crystal; symmetry; system; theory; result; measured
tantalum oxynitride; P213; -; DFT (r2SCAN); average volume per atom 10.5 A^3/atom; TaON (P21/c): volume = 10.76 Å³/atom (diffraction)
AuLa2Pt; Fm-3m; (211) facet; r2SCAN+rVV10; surface energy σ 1.03 J m-2; -